First-principles data

* TaNb₂N₃ in R32, rhombohedral: WC (remark: doubtful: it includes the strain energy of another functional's geometry) ΔE_mix vs. P6̄m2 TaN and P6̄m2 NbN -2.713 meV atom⁻¹
* Sn₄As₃ in R3̄m, rhombohedral, (101̄1)-oriented surface, 10.6 Å thin film: PBE+D3(BJ) work function φ 4.43 eV
* PbF4 in I4/mmm: r2SCAN+rVV10 conduction-band effective mass 0.66 m_0
* Tl2WCl6 in Fm-3m: PET-OMAD-S (machine-learned potential) formation enthalpy -0.91 eV/atom
* kesterite Cu₂ZnSiSe₄, Al substituting for Zn, substituted fraction x = 1/4: r2SCAN+D3(BJ)-ATM calculated widest gap in the density of states around E_F 0.994 eV, calculated energy of the lowest unoccupied state relative to the highest occupied state 0.000 eV; vs lab value: undoped Cu2ZnSiSe4 (wurtz-stannite, Pmn21): band gap = 2.2 eV (indirect, E parallel to c, extrapolated to 0 K)
* TiTaGe₂ in Amm2, orthorhombic, (0 1 0)-oriented surface, 7.5 Å thin film: DFT (LDA) work function φ 4.00 eV
* Al4As3Sb in Cm, (010) surface, 10.4 Å film: HSE06@PBE electron affinity 4.22 eV
* GeSi3O8 in Cmmm, B substituting for Si (site 1 of 2), 1 in 6: DFT (LDA) calculated widest gap in the density of states around E_F 3.598 eV, calculated energy of the lowest unoccupied state relative to the highest occupied state 0.000 eV
* KYF4 in R-3m, (11-20) surface, 5.9 Å film: DFT-PBEsol IP 7.87 eV
* Ti₃VCN in Imm2, orthorhombic: PET-OMAD-S (machine-learned potential) Voigt–Reuss–Hill shear modulus 101.9 GPa, Young's modulus (Voigt–Reuss–Hill average) 254.8 GPa, Poisson's ratio (Voigt–Reuss–Hill average) 0.250, v_L (polycrystal) 7.806 km s⁻¹, v_t (polycrystal) 4.504 km s⁻¹, Debye temperature (elastic) 647.6 K
* Si2N2O in Cmc21, Al substituting for Si, 1 in 12: DFT (r2SCAN) (remark: doubtful) total magnetization of the cell 0.926 Bohr magnetons
* In4Se3S in Cm, sheet, 1 layer: r2SCAN+D3(BJ) (remark: doubtful) IP 6.29 eV
* ZrTaC₂ in P4/mmm, tetragonal, (1 1 0)-oriented surface, 4.6 Å thin film: DFT-PBE surface energy γ 1.67 J m-2
* Bi₂Sb₂SeTe₅ in Cm, monoclinic: DFT-PBEsol formation enthalpy -0.18 eV/atom
* Y₂TaNbO₈ in P1̄, triclinic: DFT-PBE directionally averaged hole effective mass (harmonic mean) 3.772 m_0
* MnP-type IrSi in Pnma, orthorhombic, (0 0 1)-oriented surface, 12.6 Å thin film: DFT-PBE work function φ 4.78 eV; vs lab value: IrSi (Pnma): work function = 5.08 eV (photoemission in UHV)